Calculated properties

WC gives MoWAl (space group Imm2) (at 8 GPa) a computed Eg of 0.00 eV. GGA-PBEsol predicts that TiCaB4C4 (space group P4/m) (under biaxial strain of -1% in the (001) plane) has a lattice parameter a of 5.229 Å, a c-axis length of 3.254 Å, a theoretical density of 3.345 g/cm3, an average nearest-neighbour interatomic distance of 1.699 Å, a minimum first-shell coordination distance d_min of C of 1.488 Å and a distance from carbon to the furthest atom in its first coordination sphere of 1.608 Å. PBEsol+D3(BJ) predicts that Cs2Te (space group P63/mmc) has an average volume per atom of 42.4 A^3/atom. PBE+D3(BJ) predicts that AlB5P6 (space group Amm2) (at 2 GPa) has a distance from boron to the furthest atom in its first coordination sphere of 1.934 Å and a volume change of -5.710 %. GGA-PBEsol predicts that NiPd2PtSi4 (space group Pm) (+2% [100] uniaxial strain, lateral dimensions fixed) has an average nearest-neighbour interatomic distance of 2.383 Å, a minimum first-shell coordination distance d_min of Pd of 2.423 Å and a distance from palladium to the furthest atom in its first coordination sphere of 2.891 Å. GGA-PBEsol gives CdZn3SeTe3 (space group P3m1) (at 3 GPa) a computed Eg of 0.29 eV. PBE+D3(BJ) predicts that ZnNa2SiSe4 (space group P-3m1) (using the Ag2ZnSiSe4 cell parameters) has an average nearest-neighbour interatomic distance of 2.494 Å and a mean distance between the sodium site and the 2 closest atoms of 2.517 Å. HSE06@PBE gives SnZr2HfS8 (space group I-4) (at 2 GPa) a computed minimum vertical band gap of 2.227 eV. GGA-PBEsol predicts that ordered CuAl0.5Ga0.5O2 (space group P-3m1) has an incompressibility of 174 GPa. DFT-LDA predicts that ordered Sn0.5Ge0.5 (space group P63mc) has an average volume per atom of 27.2 A^3/atom. r2SCAN0 predicts that dolomite-type BaB2TiO6 (uniaxially strained by +2% along [0001]) has a computed minimum vertical band gap of 5.469 eV. rev-vdW-DF2 predicts that Si7C4Ge3 (space group R3m) has a formation enthalpy of 0.17 eV atom⁻¹. DFT-LDA predicts that TiSnS4 (space group I-4) (+3% uniaxial strain along [001], other dimensions held) (remark: without LO-TO splitting) has a top zone-centre optical mode of 423 cm^-1. GGA-PBE gives a 2D form of SnNbS4 an average nearest-neighbour interatomic distance of 2.505 Å, a vertical height h between the lowest and highest atoms of 2.892 Å, a lattice parameter a of 3.558 Å, a unit-cell edge length b of 6.494 Å and a mean distance between the niobium site and the 6 closest atoms of 2.493 Å. In experiments on unstrained TaSe2 (P63/mmc), the volume is 21.75 Å³/atom (diffraction). r2SCAN+rVV10 gives 1T-tantalum diselenide (under biaxial strain of -3% in the (0001) plane) an average volume per atom of 21.3 A^3/atom. BLYP predicts that TaYPb2F12 (space group C222) (remark: doubtful: it includes the strain energy of another functional's geometry) has a formation enthalpy of -3.27 eV atom⁻¹.